Computed values

crystal, space group, system, functional, remark, result, expt.
La2NiInO6, P-1, -, r²SCAN+U, -, heat of formation -2.63 eV/atom, -
Mn2Ge, Fm-3m, -, r2SCAN, -, heat of formation -0.14 eV/atom, -
NaBiO2, C2/c, without spin polarization, PBE, -, heat of formation -1.35 eV/atom, -
double perovskite Ba2ErRuO6, -, -, r2SCAN, 4f moments left out, saturation magnetisation μ_0M_s 0.00 T, -
Al3AsO6, R-3, -, r²SCAN+rVV10, -, volume 10.4 A^3/atom, -
FeCr(BO3)2, P21/c, -, r²SCAN+U, -, magnetic moment per atom 0.00 μB per atom, -
Mg3TeSeS, Cc, -, r²SCAN+rVV10, -, heat of formation -1.36 eV/atom, -
Pb2SnF6, P21, -, PBEsol, -, calculated E_gap 3.45 eV, -
bismuth dioxide (BiO2), C2/c, "gap: HSE06, wavelength: 589, thickness: 500", "r²SCAN with independent particles and HSE06's gap, where absorption reaches 1 per μm", "by direct transitions alone, 0.22 eV above the indirect gap", photon energy at which the absorption coefficient reaches 1 μm⁻¹ 2.32 eV, -
ZnPt(CN)2, C2/c, -, r2SCAN, -, volume 17.9 A^3/atom, -
Tl3ZrF7, Fmm2, -, PBE0, -, heat of formation -2.81 eV/atom, -
rubidium hexafluoromanganate(IV) (Rb2MnF6), P63mc, -, r²SCAN+U+rVV10, -, mass per unit volume 4.04 g/cm³, "density = 3.98 g/cm³ (hexagonal, K2MnF6 type, X-ray density)"
Sc4O, Pm-3m, -, PBE, -, magnetic moment per atom 0.32 μB per atom, -
Lu2Ni2In, Cmmm, -, r2SCAN, -, mass per unit volume 10.16 g/cm³; formation energy with respect to competing phases -28 meV/atom; cohesive energy E_c 4.63 eV/atom; density of states at the Fermi energy 0.48 per eV per atom, -
Na5BiO5, C2/m, -, r2SCAN, -, volume 13.7 A^3/atom, -
Cd3PCl3, Pm-3m, -, r²SCAN+rVV10, -, volume 22.8 A^3/atom, Cd3PCl3 (P-3m1): volume = 25.71 Å³/atom (diffraction)
PbBiO4, P4/mmm, -, r2SCAN, -, magnetic moment per atom 0.00 μB per atom, -
ThIn, P4/mmm, -, r2SCAN, -, mass per unit volume 10.09 g/cm³; formation energy with respect to competing phases 32 meV/atom; cohesive energy E_c 4.55 eV/atom; density of states at the Fermi energy 1.03 per eV per atom, -
AgCrPS5, C2/m, -, r²SCAN+rVV10, -, volume 20.9 A^3/atom, -
Sc3Ti2C5, R-3m, -, r2SCAN, -, mass per unit volume 4.11 g/cm³; formation energy with respect to competing phases 30 meV/atom; cohesive energy E_c 6.67 eV/atom; density of states at the Fermi energy 0.24 per eV per atom, -
silicon pyrophosphate (SiP2O7), R-3, -, r2SCAN, -, magnetic moment per atom 0.00 μB per atom, -
CsYF4, Fmmm, -, r2SCAN, -, heat of formation -3.95 eV/atom, -
ScMnGa, P4122, -, r2SCAN, -, volume 17.0 A^3/atom, -
alpha-titanium nitride bromide, -, -, r2SCAN, -, mass per unit volume 4.12 g/cm³, -
C15 LuFe2, Fd-3m, -, r2SCAN, -, magnetic moment per atom 1.24 μB per atom, saturation moment per atom = 0.967 μB
CaSn, Cmcm, -, r2SCAN, -, heat of formation -0.75 eV/atom, formation enthalpy = -38 kcal/mol (298 K)
Lu4CuFe3O12, P-1, -, r²SCAN+U, -, calculated E_gap 0.98 eV, -
Tl3Ac2Br15, R32, -, r²SCAN+rVV10, -, calculated E_gap 2.12 eV, -
Ag2CdSe2, P21, -, r²SCAN+rVV10, -, magnetic moment per atom 0.00 μB per atom, -
CaZr3Se6Cl2, R-3m, -, r²SCAN+rVV10, -, volume 26.2 A^3/atom, -
BaSe, Cmcm, -, r²SCAN+rVV10, -, mass per unit volume 5.38 g/cm³; formation energy with respect to competing phases 115 meV/atom; cohesive energy E_c 4.74 eV/atom, "BaSe (Fm-3m): cohesive energy = 800 kJ/mol, or 4.15 eV per atom (heats of formation); BaSe (cubic, Fm-3m): density = 5.02 g/cm³ (298 K)"
Cs2HgTe, Fm-3m, -, PBE, -, volume 47.3 A^3/atom, -